Computed values

AlB2-type chromium diboride / DFT-PBEsol / average volume per atom 7 Å³ per atom [measured: volume 7.82 Å³/atom (diffraction)]
monoclinic niobium dioxide (NbO2) [C2/m] / DFT-PBEsol / average volume per atom 13 Å³ per atom [measured: NbO2 (I41/a): volume 11.59 Å³/atom (diffraction)]
Ti5Cr3C2N2 [C2] / DFT-r2SCAN (remark: doubtful) / average volume per atom 12 Å³ per atom
orthorhombic bismuth oxysulfide (Bi2O2S) [Pnnm] / PET-OMat-S (machine-learned potential) / average volume per atom 18 Å³ per atom